C4H12Cl2CoN20 (P4nc): calculated and measured properties

### Lattice constant a
| source | value | notes |
|---|---|---|
| r²SCAN | 9.471 Å | calculated |
| expt. | 9.739 Å | 153 K, diffraction |

### Lattice constant c
| source | value | notes |
|---|---|---|
| r²SCAN | 8.731 Å | calculated |
| expt. | 8.414 Å | 153 K, diffraction |

### Volume
| source | value | notes |
|---|---|---|
| PET-OMat-S (machine-learned potential) | 10.49 Å³/atom | calculated |
| r²SCAN | 10.04 Å³/atom | calculated |
| GGA-PBEsol | 9.75 Å³/atom | calculated |
| r²SCAN+rVV10 | 9.57 Å³/atom | calculated |
| HSE | 10.75 Å³/atom | calculated |
| expt. | 10.23 Å³/atom | 153 K, diffraction |